Relaxed structures from a DFT study of interstitial As in SiC (F-43m)

They can include metastable forms and reference structures, such as a clean host or a free molecule. Learned potentials proposed many of the starting structures, and made any amorphous part.

A periodic cell (AsC36Si36, charge -1), relaxed in r2SCAN with forces of up to 0.40 eV/Å left:
73
Lattice="0 -4.3567 8.7134 8.7134 0 4.3567 -4.3567 8.7134 0" pbc="T T T"
Si -4.137 8.49 0.13
C 1.164 1.073 1.103
C -1.066 3.283 1.095
Si 0.025 2.171 2.137
Si 0.088 6.543 2.148
Si 2.256 0.015 2.155
Si -2.149 4.346 2.182
C 1.126 -1.056 3.202
C -1.066 1.11 3.207
C 3.328 1.097 3.244
C 1.119 3.259 3.229
C -1.008 5.444 3.204
C 3.257 5.477 3.247
C 1.139 7.651 3.241
Si -1.998 6.67 4.166
Si 0.022 0.04 4.275
Si 4.433 0.032 4.313
Si 2.213 2.174 4.312
Si 0.035 4.343 4.321
Si 4.331 4.409 4.335
Si 2.212 6.566 4.334
Si 6.412 2.339 4.395
C 3.337 -1.064 5.399
C 1.132 1.066 5.391
C 5.473 1.096 5.43
C -1.034 3.207 5.407
C 3.275 3.265 5.413
C 1.097 5.443 5.399
As -3.316 5.427 5.464
C 5.477 5.406 5.466
C 3.311 7.553 5.506
Si 2.202 -0.026 6.486
Si 6.575 0 6.505
Si 0.046 2.12 6.494
Si 4.36 2.14 6.487
Si 2.159 4.343 6.476
Si 0.023 6.526 6.497
Si -0.233 -1.894 6.602
Si 4.388 6.488 6.555
Si -2.005 4.143 6.7
C 1.109 -1.08 7.618
C 5.454 -1.086 7.573
C -1.022 1.025 7.597
C 3.269 1.053 7.567
C 1.094 3.235 7.572
C 5.461 3.211 7.556
C -1.039 5.42 7.62
C 3.234 5.415 7.564
C -3.114 3.054 7.686
Si 4.178 4.153 8.507
Si 2.165 2.116 8.642
Si 2.187 -2.211 8.673
Si 6.532 -2.17 8.664
Si 0.035 -0.019 8.712
Si 4.361 -0.006 8.67
Si -2.071 2.053 8.747
Si 6.543 2.158 8.674
Si 0.048 4.34 8.69
C 5.463 -3.278 9.733
C 7.576 -0.948 9.675
C 3.214 3.176 9.703
C 3.28 -1.099 9.758
C 1.116 1.067 9.772
C 5.424 1.114 9.758
C -1.027 3.241 9.79
Si 2.257 4.369 10.85
Si 4.398 -2.169 10.853
Si 2.21 -0.003 10.862
Si 6.499 0.057 10.854
Si 4.358 2.203 10.881
C 7.219 -2.819 11.793
C 5.369 -0.975 11.949
C 3.787 4.812 11.871

A periodic cell (AsC72Si72, charge -1), relaxed in r2SCAN:
145
Lattice="-8.7134 -6.535 6.535 -8.7134 -6.535 -6.535 8.7134 -6.535 6.535" pbc="T T T"
C -9.788 -7.607 -5.448
Si -6.332 -6.729 -4.141
C -5.441 -9.813 -3.253
C -7.617 -7.676 -3.198
C -5.381 -5.463 -3.17
Si -10.88 -8.719 -2.184
Si -6.528 -8.758 -2.128
Si -4.307 -6.554 -2.113
C -5.441 -11.97 -1.074
C -11.939 -9.814 -1.114
C -7.63 -9.825 -1.069
C -3.256 -9.809 -1.09
C -9.81 -7.632 -1.082
C -5.433 -7.645 -1.067
C -3.233 -5.449 -1.055
Si -13.08 -13.06 0
Si -8.724 -13.054 0.01
Si -4.349 -13.063 -0.001
Si -10.894 -10.89 -0.003
Si -6.532 -10.895 0.009
Si -2.171 -10.89 0.001
Si -8.727 -8.729 0.001
Si -4.341 -8.727 0.012
Si -6.532 -6.549 0.007
Si -2.146 -6.545 0.009
Si -4.344 -4.357 0.005
Si -2.173 -2.181 -0.007
C -9.817 -14.152 1.083
C -5.438 -14.144 1.082
C -11.981 -11.989 1.102
C -7.63 -11.966 1.081
C -3.256 -11.977 1.091
C -9.811 -9.811 1.095
C -5.436 -9.813 1.089
C -1.107 -9.778 1.105
C -7.628 -7.643 1.078
C -3.263 -7.62 1.089
C 1.098 -7.606 1.088
C -5.442 -5.451 1.079
C -1.066 -5.447 1.091
C -3.248 -3.263 1.08
C 1.104 -3.267 1.095
As 1.184 -11.911 1.174
Si -10.891 -13.078 2.185
Si -2.184 -13.06 2.191
Si -6.536 -13.046 2.153
Si -8.721 -10.899 2.174
Si -4.35 -10.891 2.182
Si -10.906 -8.723 2.175
Si -6.532 -8.729 2.159
Si -2.191 -8.688 2.188
Si 2.128 -8.749 2.203
Si -8.722 -6.553 2.154
Si -4.351 -6.532 2.167
Si 0.014 -6.536 2.181
Si -2.158 -4.357 2.163
Si 2.18 -4.367 2.192
Si 0.02 -2.18 2.178
Si -12.976 -10.914 2.292
Si -0.182 -10.734 2.415
C -7.634 -14.113 3.208
C -7.621 -9.819 3.246
C -5.445 -7.643 3.229
C -3.247 -5.441 3.236
C -11.974 -14.169 3.282
C -3.267 -14.162 3.266
C -9.804 -11.983 3.271
C -5.441 -11.979 3.254
C -11.921 -9.801 3.338
C -3.271 -9.798 3.28
C -9.806 -7.634 3.252
C -1.087 -7.617 3.28
C 3.242 -7.607 3.304
C 1.087 -5.444 3.284
C -1.078 -3.26 3.25
C -1.164 -11.986 3.355
C 1.056 -9.758 3.405
Si -6.531 -15.199 4.266
Si -6.536 -10.902 4.347
Si -8.714 -8.744 4.32
Si -6.536 -6.565 4.297
Si -4.332 -4.328 4.317
Si -10.875 -15.258 4.354
Si -8.712 -13.074 4.35
Si -4.367 -13.067 4.361
Si -0.009 -13.073 4.391
Si -10.856 -10.895 4.392
Si -2.231 -10.891 4.418
Si 2.176 -10.889 4.4
Si -4.368 -8.704 4.354
Si -0.018 -8.672 4.431
Si 4.348 -8.707 4.36
Si -2.185 -6.526 4.352
Si 2.181 -6.524 4.378
Si -0.008 -4.358 4.359
Si 4.363 -4.369 4.361
C -7.79 -16.255 5.158
C -5.411 -5.521 5.335
C -9.789 -14.171 5.449
C -5.468 -14.134 5.432
C -7.624 -11.98 5.436
C -5.455 -9.804 5.437
C -7.616 -7.663 5.39
C -3.279 -7.615 5.444
C 5.449 -7.622 5.447
C -1.097 -5.445 5.445
C -3.3 -11.99 5.474
C 1.087 -11.991 5.464
C -9.773 -9.802 5.462
C -1.119 -9.794 5.476
C 3.275 -9.8 5.463
C 1.086 -7.594 5.483
Si -6.283 -17.04 5.807
Si -8.815 -6.63 6.34
Si -8.66 -15.286 6.528
Si -4.4 -15.319 6.491
Si -6.539 -13.066 6.532
Si -2.205 -13.092 6.544
Si -8.693 -10.898 6.539
Si -4.389 -10.906 6.54
Si -0.018 -10.896 6.541
Si -6.53 -8.721 6.533
Si -2.202 -8.704 6.543
Si 2.179 -8.702 6.542
C -6.638 -16.809 7.48
C -3.292 -14.185 7.616
C -5.465 -11.985 7.633
C -1.103 -11.999 7.614
C -3.287 -9.821 7.606
C 1.078 -9.799 7.613
C -5.398 -7.674 7.636
C -5.266 -16.286 7.894
Si -4.39 -13.1 8.709
Si -2.212 -10.911 8.674
Si 2.178 -10.889 8.683
Si -4.324 -8.752 8.725
Si -0.017 -8.705 8.693
Si 4.367 -8.707 8.688
C -1.152 -9.806 9.722
C 3.275 -9.795 9.728
C -3.293 -11.992 9.777
C 1.08 -11.997 9.76
Si -2.213 -13.082 10.849
Si -0.071 -10.894 10.768
C -1.132 -11.975 11.91

A periodic cell (AsC72Si72, charge -1), relaxed in r2SCAN:
145
Lattice="-8.7134 -6.535 6.535 -8.7134 -6.535 -6.535 8.7134 -6.535 6.535" pbc="T T T"
C -9.782 -7.622 -5.443
Si -8.681 -8.695 -4.361
Si -6.693 -6.366 -4.268
C -9.787 -9.789 -3.271
C -5.421 -9.878 -3.173
C -7.63 -7.611 -3.223
C -5.457 -5.414 -3.212
Si -8.684 -10.864 -2.18
Si -13.081 -10.832 -2.216
Si -10.888 -8.71 -2.183
Si -6.51 -8.709 -2.167
Si -4.361 -6.544 -2.163
Si -4.342 -10.949 -2.116
C -14.234 -11.83 -1.169
C -5.445 -12.015 -1.051
C -9.775 -11.943 -1.088
C -11.985 -9.793 -1.095
C -7.61 -9.793 -1.084
C -3.255 -9.822 -1.063
C -9.817 -7.628 -1.082
C -5.434 -7.629 -1.072
C -3.273 -5.437 -1.083
Si -17.399 -13.07 0.005
Si -8.72 -13.076 0.008
Si -10.914 -10.885 0.004
Si -6.54 -10.905 0.004
Si -2.162 -10.901 0.011
Si -8.723 -8.721 -0.006
Si -4.349 -8.723 0.008
Si -0.006 -8.691 0.014
Si -6.53 -6.545 0.003
Si -2.178 -6.517 0.006
Si -4.359 -4.345 0.002
Si -2.158 -2.174 0.001
Si -13.336 -12.778 0.12
C -14.622 -13.695 0.917
C -9.776 -14.17 1.147
C -7.638 -11.988 1.091
C -3.252 -12.009 1.08
C -12.011 -11.943 1.143
C 0.987 -11.859 1.103
C -9.82 -9.807 1.085
C -5.442 -9.822 1.086
C -1.119 -9.763 1.096
C -7.627 -7.645 1.072
C -3.277 -7.606 1.093
C 1.111 -7.615 1.085
C -5.453 -5.436 1.087
C -1.076 -5.43 1.087
C -3.262 -3.247 1.075
C 1.11 -3.25 1.098
Si -4.352 -10.938 2.146
Si -6.566 -8.735 2.144
Si -8.692 -15.256 2.225
Si -4.355 -15.233 2.165
Si -10.93 -13.098 2.196
Si -6.542 -13.083 2.171
Si -2.162 -13.076 2.18
Si -13.087 -10.859 2.226
Si -8.738 -10.904 2.172
Si -0.053 -10.831 2.195
Si -10.903 -8.713 2.179
Si -2.196 -8.695 2.171
Si 2.174 -8.703 2.193
Si -8.694 -6.567 2.181
Si -4.367 -6.523 2.168
Si 0.037 -6.52 2.156
Si -2.166 -4.316 2.151
Si 2.207 -4.336 2.187
C -5.452 -16.301 3.238
C -5.448 -12.012 3.244
C -7.643 -9.826 3.243
C -3.266 -9.848 3.221
C -5.495 -7.622 3.21
C -1.049 -7.618 3.227
C -3.274 -5.387 3.22
C -9.786 -16.358 3.298
C -11.942 -14.183 3.346
C -7.621 -14.15 3.283
C -3.261 -14.161 3.262
C -9.824 -11.989 3.266
C -1.094 -11.975 3.282
C -11.986 -9.783 3.292
C 1.081 -9.787 3.288
C -9.809 -7.639 3.256
C 3.264 -7.619 3.282
C 1.101 -5.435 3.271
Si -4.546 -8.899 4.17
Si -2.04 -6.381 4.194
Si -6.571 -10.945 4.319
Si -8.72 -8.723 4.332
Si -6.559 -6.527 4.346
Si -8.702 -17.432 4.373
Si -10.861 -15.262 4.409
Si -6.535 -15.232 4.358
Si -8.731 -13.072 4.363
Si -4.352 -13.075 4.35
Si -0.01 -13.072 4.383
Si -10.894 -10.888 4.364
Si -2.19 -10.907 4.367
Si 2.173 -10.871 4.391
Si 0.002 -8.707 4.369
Si 4.356 -8.701 4.375
Si 2.175 -6.531 4.367
C -7.649 -16.293 5.443
C -5.44 -14.155 5.446
C -7.64 -11.997 5.443
C -5.506 -9.887 5.376
C -9.794 -9.805 5.444
C -7.647 -7.639 5.389
C -9.8 -14.149 5.474
C -3.274 -11.987 5.45
C 1.1 -11.992 5.459
C -1.056 -9.845 5.455
C 3.26 -9.782 5.463
As -3.342 -7.621 5.498
C 1.078 -7.62 5.455
C 5.456 -7.635 5.46
Si -6.593 -17.356 6.543
Si -4.362 -15.245 6.54
Si -6.524 -13.06 6.532
Si -2.184 -13.077 6.543
Si -8.693 -10.874 6.539
Si -4.356 -10.884 6.549
Si -6.499 -8.701 6.526
Si 2.169 -8.708 6.545
Si 4.363 -6.56 6.546
Si 0.027 -10.932 6.55
Si -2.031 -8.907 6.736
C -5.454 -16.322 7.639
C -3.278 -14.159 7.63
C -5.441 -11.975 7.633
C -1.046 -12.04 7.632
C 1.083 -9.802 7.632
C -4.989 -8.253 7.573
C 3.26 -7.628 7.622
C -3.141 -9.998 7.713
Si -4.356 -13.068 8.726
Si 2.175 -10.885 8.714
Si -2.1 -11.015 8.78
Si -4.16 -8.931 8.885
C 1.085 -11.977 9.792
C -3.254 -12.029 9.851
Si -2.16 -13.097 10.914
C -1.077 -11.989 11.988

A periodic cell (AsC36Si36, charge -3), relaxed in r2SCAN with forces of up to 0.45 eV/Å left:
73
Lattice="0 -4.3567 8.7134 8.7134 0 4.3567 -4.3567 8.7134 0" pbc="T T T"
Si -4.142 8.482 0.129
C 1.158 1.069 1.102
C -1.065 3.281 1.102
Si 2.249 0.007 2.144
Si 0.028 2.173 2.128
Si 0.095 6.553 2.132
Si -2.151 4.342 2.173
C 1.127 -1.059 3.205
C -1.066 1.108 3.212
C 3.328 1.094 3.245
C 1.121 3.255 3.229
C -0.996 5.448 3.196
C 3.254 5.48 3.246
C 1.144 7.655 3.235
Si -1.992 6.675 4.166
Si 0.029 0.031 4.287
Si 4.439 0.023 4.324
Si 2.21 2.181 4.323
Si 0.044 4.333 4.33
Si 4.332 4.408 4.346
Si 2.204 6.575 4.343
Si 6.392 2.357 4.42
C 3.338 -1.064 5.398
C 1.132 1.065 5.392
C 5.468 1.093 5.436
C -1.032 3.209 5.406
C 3.279 3.262 5.413
C 1.098 5.443 5.399
As -3.31 5.443 5.452
C 5.477 5.412 5.466
C 3.306 7.556 5.505
Si 2.193 -0.04 6.476
Si 6.566 -0.007 6.494
Si 0.049 2.129 6.484
Si 4.365 2.149 6.48
Si 2.153 4.332 6.464
Si 0.027 6.535 6.486
Si 4.393 6.497 6.545
Si -0.236 -1.908 6.6
Si -2.015 4.139 6.687
C 1.105 -1.085 7.618
C 5.454 -1.088 7.576
C -1.021 1.021 7.596
C 3.267 1.05 7.567
C 1.097 3.232 7.572
C 5.464 3.211 7.56
C -1.041 5.418 7.618
C 3.234 5.413 7.561
C -3.118 3.051 7.678
Si 4.187 4.153 8.517
Si 2.167 2.122 8.648
Si 2.179 -2.206 8.682
Si 6.528 -2.166 8.673
Si 0.041 -0.029 8.724
Si 4.366 -0.017 8.682
Si 6.538 2.167 8.687
Si 0.052 4.333 8.697
Si -2.072 2.059 8.751
C 5.464 -3.283 9.735
C 7.575 -0.958 9.675
C 3.215 3.18 9.706
C 3.279 -1.106 9.758
C 1.119 1.067 9.769
C 5.423 1.109 9.755
C -1.028 3.24 9.785
Si 4.402 -2.163 10.844
Si 6.493 0.042 10.842
Si 2.205 -0.011 10.851
Si 4.365 2.205 10.866
Si 2.269 4.379 10.855
C 7.208 -2.793 11.813
C 8.15 -3.881 11.875
C 5.361 -0.97 11.948

A periodic cell (AsC36Si36, charge -2, atomic moments summing to 0.2 μB), relaxed in r2SCAN with forces of up to 0.44 eV/Å left:
73
Lattice="0 -4.3567 8.7134 8.7134 0 4.3567 -4.3567 8.7134 0" pbc="T T T"
Si -4.138 8.485 0.131
C 1.162 1.072 1.102
C -1.065 3.281 1.098
Si 0.027 2.172 2.132
Si 0.091 6.548 2.14
Si 2.253 0.011 2.15
Si -2.15 4.344 2.177
C 1.126 -1.057 3.203
C -1.066 1.109 3.209
C 3.328 1.096 3.245
C 1.12 3.257 3.229
C -1.003 5.446 3.201
C 3.256 5.479 3.246
C 1.142 7.653 3.238
Si -1.996 6.674 4.167
Si 0.025 0.036 4.281
Si 4.436 0.028 4.319
Si 2.212 2.178 4.317
Si 0.039 4.339 4.325
Si 4.332 4.409 4.34
Si 2.208 6.571 4.339
Si 6.403 2.348 4.406
C 3.338 -1.064 5.399
C 1.132 1.066 5.391
C 5.471 1.095 5.433
C -1.033 3.208 5.406
C 3.278 3.264 5.412
C 1.097 5.444 5.399
As -3.313 5.43 5.458
C 5.478 5.408 5.466
C 3.309 7.554 5.506
Si 2.197 -0.033 6.481
Si 6.571 -0.004 6.5
Si 0.048 2.124 6.489
Si 4.362 2.144 6.484
Si 2.157 4.338 6.47
Si 0.025 6.53 6.492
Si -0.235 -1.899 6.6
Si 4.391 6.492 6.55
Si -2.01 4.14 6.693
C 1.107 -1.082 7.618
C 5.454 -1.087 7.575
C -1.021 1.023 7.596
C 3.268 1.052 7.567
C 1.096 3.234 7.571
C 5.463 3.211 7.558
C -1.04 5.419 7.619
C 3.234 5.414 7.563
C -3.116 3.052 7.682
Si 4.183 4.152 8.511
Si 2.166 2.119 8.645
Si 2.184 -2.209 8.677
Si 6.53 -2.168 8.668
Si 0.038 -0.023 8.718
Si 4.363 -0.011 8.676
Si -2.071 2.056 8.749
Si 6.54 2.163 8.68
Si 0.05 4.336 8.694
C 5.463 -3.281 9.734
C 7.574 -0.952 9.674
C 3.214 3.178 9.705
C 3.279 -1.102 9.758
C 1.117 1.067 9.771
C 5.423 1.111 9.756
C -1.028 3.241 9.788
Si 4.399 -2.166 10.849
Si 6.496 0.05 10.849
Si 2.208 -0.007 10.857
Si 4.361 2.205 10.874
Si 2.262 4.374 10.851
C 7.215 -2.808 11.802
C 8.145 -3.893 11.875
C 5.366 -0.973 11.948

A periodic cell (AsC36Si36, charge -1), relaxed in HSE06 with forces of up to 0.38 eV/Å left:
73
Lattice="0 -4.3567 8.7134 8.7134 0 4.3567 -4.3567 8.7134 0" pbc="T T T"
Si -4.135 8.489 0.133
C 1.165 1.077 1.104
C -1.066 3.289 1.103
Si 0.027 2.173 2.138
Si 0.091 6.543 2.144
Si 2.258 0.015 2.154
Si -2.15 4.347 2.19
C 1.131 -1.056 3.202
C -1.067 1.116 3.211
C 3.332 1.097 3.245
C 1.119 3.261 3.231
C -1.006 5.449 3.204
C 3.253 5.48 3.246
C 1.141 7.653 3.236
Si -2.003 6.665 4.175
Si 0.025 0.041 4.272
Si 4.44 0.033 4.314
Si 2.217 2.176 4.311
Si 0.032 4.346 4.321
Si 4.328 4.415 4.337
Si 2.213 6.574 4.334
Si 6.409 2.345 4.407
C 3.342 -1.064 5.396
C 1.137 1.066 5.387
C 5.474 1.094 5.437
C -1.035 3.209 5.408
C 3.277 3.267 5.416
C 1.097 5.447 5.394
As -3.322 5.424 5.46
C 5.477 5.404 5.471
C 3.313 7.552 5.513
Si 2.201 -0.032 6.481
Si 6.577 -0.001 6.509
Si 0.047 2.117 6.489
Si 4.359 2.137 6.489
Si 2.156 4.346 6.473
Si 0.024 6.525 6.496
Si -0.235 -1.897 6.598
Si 4.392 6.486 6.561
Si -2.017 4.149 6.693
C 1.109 -1.082 7.613
C 5.453 -1.086 7.575
C -1.021 1.023 7.593
C 3.268 1.048 7.566
C 1.094 3.233 7.567
C 5.46 3.208 7.558
C -1.041 5.419 7.616
C 3.233 5.413 7.565
C -3.116 3.054 7.685
Si 4.182 4.154 8.513
Si 2.16 2.108 8.638
Si 2.185 -2.212 8.669
Si 6.534 -2.171 8.665
Si 0.035 -0.025 8.71
Si 4.361 -0.009 8.673
Si -2.071 2.048 8.748
Si 6.54 2.159 8.679
Si 0.049 4.339 8.687
C 5.464 -3.28 9.73
C 7.574 -0.943 9.669
C 3.211 3.169 9.697
C 3.28 -1.106 9.76
C 1.114 1.063 9.77
C 5.418 1.116 9.762
C -1.028 3.241 9.787
Si 2.264 4.37 10.843
Si 4.407 -2.171 10.855
Si 2.211 -0.005 10.861
Si 6.496 0.054 10.854
Si 4.354 2.21 10.881
C 7.212 -2.814 11.799
C 8.146 -3.895 11.865
C 5.369 -0.973 11.954

A periodic cell (AsC36Si36, charge -1), relaxed in DD-RSH-CAM with forces of up to 0.19 eV/Å left:
73
Lattice="0 -4.3567 8.7134 8.7134 0 4.3567 -4.3567 8.7134 0" pbc="T T T"
Si -4.133 8.487 0.135
C 1.165 1.079 1.103
C -1.065 3.289 1.102
Si 0.026 2.174 2.139
Si 0.091 6.543 2.144
Si 2.257 0.016 2.154
Si -2.151 4.347 2.19
C 1.129 -1.055 3.2
C -1.067 1.115 3.21
C 3.331 1.096 3.245
C 1.118 3.261 3.231
C -1.007 5.449 3.204
C 3.254 5.48 3.246
C 1.142 7.654 3.236
Si -2.001 6.669 4.173
Si 0.025 0.042 4.273
Si 4.439 0.033 4.313
Si 2.216 2.176 4.311
Si 0.031 4.346 4.321
Si 4.329 4.414 4.336
Si 2.212 6.573 4.333
Si 6.409 2.346 4.408
C 3.343 -1.063 5.397
C 1.137 1.066 5.387
C 5.475 1.093 5.435
C -1.034 3.208 5.407
C 3.277 3.266 5.415
C 1.097 5.446 5.394
As -3.324 5.42 5.462
C 5.477 5.404 5.47
C 3.312 7.553 5.511
Si 2.202 -0.031 6.481
Si 6.577 -0.001 6.509
Si 0.048 2.117 6.489
Si 4.36 2.137 6.488
Si 2.156 4.345 6.472
Si 0.024 6.524 6.496
Si -0.236 -1.892 6.598
Si 4.391 6.486 6.56
Si -2.012 4.146 6.697
C 1.109 -1.081 7.615
C 5.454 -1.087 7.575
C -1.02 1.024 7.594
C 3.268 1.048 7.566
C 1.094 3.234 7.568
C 5.46 3.207 7.556
C -1.039 5.419 7.618
C 3.233 5.413 7.563
C -3.117 3.053 7.686
Si 4.179 4.15 8.508
Si 2.161 2.109 8.638
Si 2.187 -2.211 8.669
Si 6.534 -2.171 8.664
Si 0.035 -0.023 8.711
Si 4.361 -0.009 8.673
Si -2.071 2.048 8.748
Si 6.539 2.158 8.679
Si 0.05 4.339 8.688
C 5.465 -3.279 9.732
C 7.573 -0.942 9.669
C 3.211 3.168 9.699
C 3.281 -1.105 9.76
C 1.114 1.064 9.771
C 5.417 1.115 9.762
C -1.029 3.241 9.787
Si 2.262 4.368 10.841
Si 4.406 -2.171 10.855
Si 2.211 -0.004 10.861
Si 6.496 0.056 10.855
Si 4.354 2.208 10.882
C 7.213 -2.816 11.799
C 8.147 -3.894 11.866
C 5.37 -0.974 11.954
